DFT (PBE) gives AlCuSSe in Cc a formation energy of -0.72 eV per atom.

PET-MAD-S 1.6 (machine-learned potential) gives Ca$_{4}$PAsI$_{2}$ in C2/m a formation energy of -1.70 eV per atom.

PET-OMat-S (machine-learned potential) gives ordered GaP$_{0.2}$As$_{0.8}$ in R3m a formation energy of -0.34 eV per atom.

MACE-MPA-0 (machine-learned potential) predicts that Ga$_{3}$Ir in P4$_{2}$/mnm has a formation energy of -0.37 eV per atom. In experiments on it, the formation enthalpy is -165 kJ/mol (298 K, direct synthesis calorimetry).

MACE-MPA-0 (machine-learned potential) gives CuAgLa$_{2}$Si$_{2}$ in P-6m2 a formation energy of -0.56 eV per atom.

SevenNet-0 (machine-learned potential) gives InSc$_{5}$O$_{9}$ in Cm a formation energy of -3.18 eV per atom.

DFT (PBE) predicts that RuPdSi in P-62m (remark: doubtful: it includes the strain energy of another functional's geometry) has a formation energy of -0.38 eV per atom.

PBE+D3(BJ) predicts that Li$_{4}$TeSeO$_{8}$ in Amm2 (remark: doubtful: it includes the strain energy of another functional's geometry) has a formation energy of -1.38 eV per atom.

r2SCAN meta-GGA gives Si$_{6}$CSn$_{5}$ in Cm (remark: doubtful: it includes the strain energy of another functional's geometry) a formation energy of 0.35 eV per atom.

DFT (PBE) predicts that Sc$_{2}$CaCO$_{2}$ in I4/mmm has a formation energy of -2.00 eV per atom.

DFT (PBEsol) predicts that NiPdSi$_{2}$ in P2$_{1}$ has a formation energy of -0.44 eV per atom.

LDA+SOC gives rhombohedral GeTe (remark: doubtful: it includes the strain energy of another functional's geometry) a formation energy of -0.09 eV per atom. In experiments on GeTe (R3m), the formation enthalpy is -49.5 kJ/mol (powder, 298 K).

DFT-LDA gives ferroelectric TaLiO$_{3}$ (remark: doubtful: it includes the strain energy of another functional's geometry) a formation energy of -3.02 eV per atom. When it is measured, the formation enthalpy is -1416 kJ/mol (rhombohedral, powder, 298 K, oxide melt solution calorimetry with thermochemical cycle).

WC predicts that cubic ZrN (remark: doubtful: it includes the strain energy of another functional's geometry) has a formation energy of -2.17 eV per atom. In experiments on it, the formation enthalpy is -87 kcal/mol (298 K).

PBE+D3(BJ) gives ordered Sb$_{2}$Se$_{1.5}$Te$_{1.5}$ in C2/m a formation energy of -0.19 eV per atom.

SevenNet-l3i5 (machine-learned potential) gives alpha-MoSi$_{2}$ a formation energy of -0.51 eV per atom. Measurements on MoSi2 (I4/mmm) find a formation enthalpy of -130 kJ/mol.